DFT results

CO<sub>2</sub> in #136; PBEsol+D3(BJ); mean atomic volume: 14.7 Å³/atom [experiment: CO2 (Pa-3): volume = 14.82 Å³/atom (150 K, diffraction)]
Ti<sub>2</sub>FeNi<sub>9</sub> in #123; r2SCAN; mean atomic volume: 11.2 Å³/atom
ZrMnZn3Hg in R3m, +2.4% uniaxial strain along [0001]; r2SCAN (remark: doubtful); mean atomic volume: 17.0 Å³/atom
Cu<sub>2</sub>In<sub>2</sub>Te<sub>3</sub>S in #5; PET-OMAD-S (machine-learned potential); mean atomic volume: 27.2 Å³/atom